DFT results

cubic Ir2Al2Ba3O12 [Pn-3m] was studied in r²SCAN, where its volume per atom equals 12.5 Å³/atom.

monoclinic InYBa3Sb4 [C2/m] was studied in r²SCAN, where its volume per atom equals 37.1 Å³/atom.

Within r²SCAN+rVV10, orthorhombic RbB4CN3 [Amm2] is found to have a volume per atom of 14.1 Å³/atom.

tetragonal MnBaAs [P4/nmm] was studied in r²SCAN, where its volume per atom equals 30.1 Å³/atom.

Within r²SCAN, tetragonal FeSe (iron monoselenide) [P4/nmm] is found to have a volume per atom of 22.3 Å³/atom. In the lab, FeSe (P4/nmm) shows a volume of 19.68 Å³/atom (293 K, diffraction).

triclinic WSc3N5 [P-1] was studied in r²SCAN, where its volume per atom equals 12.0 Å³/atom.

Within r²SCAN+U, Ga2CrO5 [P-1] is found to have a volume per atom of 10.6 Å³/atom.

Within r²SCAN+rVV10, orthorhombic PdLa2S5 [Pnma] (spin-paired calculation) is found to have a volume per atom of 23.1 Å³/atom.